Calculated properties

Calculations on dodecacalcium hepta-aluminate (Ca12Al14O33) (space group I-4) (at the r2SCAN geometry) with G0W0@HSE06 yield a calculated least direct gap of 4.31 eV. As measured, Ca12Al14O33 (I-43d) has a band gap of 7.0 eV (stoichiometric insulating C12A7, approximate).
Calculations on spinel ZnSc2S4 (at the r2SCAN geometry) with an optimally tuned hybrid with spin-orbit coupling yield a calculated least direct gap of 1.97 eV. In experiments on it, the band gap is 2.1 eV (powder, 300 K, optical).
Calculations on monazite-type strontium selenate with DFT (PBE) yield a calculated least direct gap of 3.66 eV.
Calculations on KF (space group Fm-3m) with PBE0 yield a calculated least direct gap of 8.89 eV. In the lab, it shows a band gap of 10.7 eV (rocksalt).
With HLE17, we obtain for olivine lithium iron(II) phosphate (geometry optimized at the r²SCAN+U level) a calculated least direct gap of 1.72 eV.
Calculations on BiVO2(SeO3)2 (space group P21/c) with hybrid DFT (HSE06) (remark: it relaxed far from the starting structure) yield a calculated least direct gap of 4.03 eV.
Calculations on TlInP2Se6 (space group P-1) with HSEsol yield a calculated least direct gap of 2.37 eV.
With BEEF-vdW, we obtain for crocoite (lead(II) chromate) a calculated least direct gap of 2.10 eV. When it is measured, the band gap is 2.3 eV (monazite, monoclinic P21/n, optical absorption).
With CAM-B3LYP, we obtain for lithium yttrium tetrafluoride (LiYF4) (space group I41/a) (at the r2SCAN geometry) a calculated least direct gap of 13.56 eV. In experiments on it, the optical gap is 10.5 eV (host band transition energy).
With optB86b-vdW, we obtain for barite-type barium chromate(VI) a calculated least direct gap of 2.88 eV. Experiment gives it a band gap of 2.63 eV (powder, UV-visible diffuse reflectance).
Calculations on alpha-Bi2O2(SeO3) (space group Aem2) with PBE0 yield a calculated least direct gap of 5.12 eV.
With r²SCAN-L, we obtain for bowieite (dirhodium trisulfide) a calculated least direct gap of 0.38 eV. In the lab, it shows a band gap of 0.8 eV (300 K, thermal activation).
With PBE0, we obtain for monoclinic TlGaSe2 (space group C2/c) (on the r2SCAN+rVV10 structure) a calculated least direct gap of 2.54 eV.
With r²SCAN0, we obtain for palladium monoselenide (PdSe) (space group P42/mbc) a calculated least direct gap of 1.74 eV.
Calculations on Pb7Bi4Se13 (space group C2/m) with r²SCAN0 yield a calculated least direct gap of 1.83 eV. Experimentally, Pb7Bi4Se13 (C2/m) has a band gap of 0.29 eV (monoclinic).
Calculations on CaZn2P2 (space group P-3m1) (at the r2SCAN geometry) with r²SCANh yield a calculated least direct gap of 1.97 eV.